HfTiGe2 (P4/mmm, no. 123) was studied in DFT-PBEsol, where its electronic DOS in a window of about ±0.2 eV centered on the Fermi energy equals 0.292 states/eV per atom, its average vF equals 3.530 10⁵ m/s, its Hill-averaged shear modulus GH equals 40.49 GPa, its E_Hill equals 109.2 GPa, its elastic constant C11 equals 177.1 GPa and its elastic constant C12 equals 146.4 GPa.
Measurements on Ru (P63/mmc) at ambient pressure find a shear modulus of 172 GPa and a C12 of 188 GPa. Measurements on Ru (cph, P63/mmc) at ambient pressure find a Young's modulus of 417 GPa. Measurements on Ru (hcp, P63/mmc) at ambient pressure find a C11 of 562.6 GPa. Within DFT-PBEsol, elemental ruthenium (at 6 GPa) is found to have an electronic DOS in a window of about ±0.2 eV centered on the Fermi energy of 0.746 states/eV per atom, an average vF of 7.155 10⁵ m/s, a Hill-averaged shear modulus GH of 226.5 GPa, an E_Hill of 566.8 GPa, an elastic constant C11 of 673.5 GPa and an elastic constant C12 of 231.7 GPa.
In the lab, unstrained Pt (Fm-3m) shows a plasma energy of 5.15 eV (Drude fit by eye to infrared optical constants). In the lab, unstrained Pt (fcc, Fm-3m) shows a plasma energy of 5.15 eV (optical). Within DFT-r2SCAN, platinum (+2.4% biaxial strain in the (001) plane) is found to have an electronic DOS in a window of about ±0.2 eV centered on the Fermi energy of 1.718 states/eV per atom, an average vF of 4.327 10⁵ m/s, a direction-averaged Drude plasma frequency of 8.812 eV, a Drude ħω_p (ab-plane component) of 8.787 eV, an unscreened plasma frequency along c of 8.860 eV and a bulk resistivity × MFP, directional mean of 3.760 10⁻¹⁶ Ω m².
In the lab, Na (Im-3m) shows a plasma energy of 5.71 eV (bcc, optical). Within DFT-PBE, elemental sodium (Im-3m, no. 229) is found to have an electronic DOS in a window of about ±0.2 eV centered on the Fermi energy of 0.457 states/eV per atom, an average vF of 10.74 10⁵ m/s, a direction-averaged Drude plasma frequency of 6.045 eV and a bulk resistivity × MFP, directional mean of 13.95 10⁻¹⁶ Ω m².
VZr2N3 (I4/mmm, no. 139) was studied in DFT-r2SCAN (remark: not the ground state), where its electronic DOS in a window of about ±0.2 eV centered on the Fermi energy equals 0.324 states/eV per atom, its spin polarisation in the vicinity of the Fermi level equals 31.83 % and its largest on-site spin moment equals 1.863 μ_B.
TaVC2 (P-6m2, no. 187) was studied in DFT-PBE, where its electronic DOS in a window of about ±0.2 eV centered on the Fermi energy equals 0.955 states/eV per atom and its average vF equals 2.760 10⁵ m/s.
B2 YZn (Pm-3m, no. 221) was studied in DFT-PBEsol, where its electronic DOS in a window of about ±0.2 eV centered on the Fermi energy equals 1.141 states/eV per atom, its average vF equals 2.918 10⁵ m/s, its direction-averaged Drude plasma frequency equals 4.166 eV and its bulk resistivity × MFP, directional mean equals 10.08 10⁻¹⁶ Ω m².
Within DFT-PBEsol, Au2Bi (Fd-3m, no. 227) (at 4 GPa) is found to have an electronic DOS in a window of about ±0.2 eV centered on the Fermi energy of 0.222 states/eV per atom, a Hill-averaged shear modulus GH of 34.07 GPa, an E_Hill of 94.75 GPa, an elastic constant C11 of 180.4 GPa, an elastic constant C12 of 125.9 GPa and an elastic constant C44 of 39.58 GPa.
titanium(II) hydride (I4/mmm, no. 139) (on the lattice of ZrH2) was studied in DFT (LDA), where its electronic DOS in a window of about ±0.2 eV centered on the Fermi energy equals 0.408 states/eV per atom, its average vF equals 2.315 10⁵ m/s, its direction-averaged Drude plasma frequency equals 2.674 eV, its Drude ħω_p (ab-plane component) equals 2.595 eV, its unscreened plasma frequency along c equals 2.827 eV and its bulk resistivity × MFP, directional mean equals 20.23 10⁻¹⁶ Ω m².
Cd2STe (R-3m, no. 166) was studied in DFT-PBEsol, where its electronic DOS in a window of about ±0.2 eV centered on the Fermi energy equals 0.257 states/eV per atom, its average vF equals 5.303 10⁵ m/s, its Hill-averaged shear modulus GH equals 26.18 GPa, its E_Hill equals 69.52 GPa, its elastic constant C11 equals 98.50 GPa and its elastic constant C12 equals 50.33 GPa.
Within PBE+D3(BJ), BaAlSi (P-6m2, no. 187) (on the lattice of BaAlGe) is found to have an electronic DOS in a window of about ±0.2 eV centered on the Fermi energy of 0.466 states/eV per atom, an average vF of 4.951 10⁵ m/s, a Hill-averaged shear modulus GH of 37.20 GPa, an E_Hill of 86.70 GPa, an elastic constant C11 of 106.9 GPa and an elastic constant C12 of 23.25 GPa.
Within SCAN, VZrTiN3 (I4mm, no. 107) is found to have an electronic DOS in a window of about ±0.2 eV centered on the Fermi energy of 0.522 states/eV per atom.
Within DFT-PBE, zirconium dialuminide (P6/mmm, no. 191) (remark: doubtful) is found to have an electronic DOS in a window of about ±0.2 eV centered on the Fermi energy of 0.405 states/eV per atom.
Within LDA (VWN), HfZrCSi (P4/mmm, no. 123) is found to have an electronic DOS in a window of about ±0.2 eV centered on the Fermi energy of 0.191 states/eV per atom and an average vF of 4.217 10⁵ m/s.
Within DFT-r2SCAN, L10 PtZn (P4/mmm, no. 123) is found to have an electronic DOS in a window of about ±0.2 eV centered on the Fermi energy of 0.206 states/eV per atom, an average vF of 11.95 10⁵ m/s, a direction-averaged Drude plasma frequency of 7.586 eV, a Drude ħω_p (ab-plane component) of 6.823 eV, an unscreened plasma frequency along c of 8.920 eV and a bulk resistivity × MFP, directional mean of 10.81 10⁻¹⁶ Ω m².
alpha-elemental tin (-1.5% biaxial strain in the (001) plane) was studied in DFT-PBEsol, where its electronic DOS in a window of about ±0.2 eV centered on the Fermi energy equals 0.067 states/eV per atom, its E_strain equals 2.911 meV/atom and its mean biaxial stress (tension positive) equals -0.926 GPa.